Calculations on Nb₅Se₄ (No. 87) with DFT-r2SCAN yield a calculated density of 7.60 g/cm³, an energy above the lowest-energy combination of other phases of 12 meV/atom, a cohesive energy (E_coh) of 5.50 eV per atom and a N(EF) of 0.54 per eV per atom. With DFT-r2SCAN, we obtain for Gd2Co3Ru3B4 (P6/mmm) a total magnetic moment per atom of 1.1 μB per atom. With RPBE against the same mixture, we obtain for YPt₂Al (No. 194) (compare: mixture) a RPBE reaction energy for formation from the competing phases of 13 meV/atom. With PET-OMAD, harmonic (on a structure that the potential relaxed and DFT didn't), we obtain for KBSe3 (Cc) a lowest zone-center optical phonon frequency (MLIP, imaginary shown as negative) of 15 1/cm, a highest Γ-point phonon frequency without LO-TO splitting (machine-learning potential) of 662 1/cm, a minimum phonon frequency over cell-doubling q-points with a machine-learned interatomic potential (negative values denote imaginary frequencies) of -12 1/cm, a most negative phonon frequency (MLIP, 0 if no imaginary modes) of -12 1/cm and an upper limit of the phonon spectrum predicted by an ML potential of 662 1/cm. With r²SCANh, we obtain for PbBiO₂Br (lead bismuth oxybromide) (No. 63) a formation energy of -1.3 eV per atom. Calculations on MnP (manganese phosphide) (No. 198) with DFT-PBE yield a bulk modulus K of 173 GPa. Measurements on MnP (MnP-type orthorhombic, Pnma) find a bulk modulus of 116 GPa (high-pressure diffraction). Calculations on HfZr₄Sb₄ (No. 63) with r²SCAN+rVV10 yield a calculated density of 8.69 g/cm³, an energy above the lowest-energy combination of other phases of 32 meV/atom, a cohesive energy (E_coh) of 5.39 eV per atom and a N(EF) of 0.72 per eV per atom. With r²SCAN+U, we obtain for Tl₂MnCl₅ (No. 123) a total magnetic moment per atom of 0.0 μB per atom. Calculations on Na₂TlAg₃S₃ (No. 11) with r²SCAN+rVV10 yield a total magnetic moment per atom of 0.0 μB per atom. With DFT-HSE06, we obtain for Mg₃OsH₆ (No. 38) a calculated bandgap of 2.0 eV. With DFT-r2SCAN, we obtain for beta-zirconium nitride bromide a calculated density of 5.27 g/cm³, an energy above the lowest-energy combination of other phases of -183 meV/atom and a cohesive energy (E_coh) of 5.84 eV per atom. With r²SCAN+U, we obtain for LiRuWO6 (P-421m) a calculated bandgap of 0.4 eV.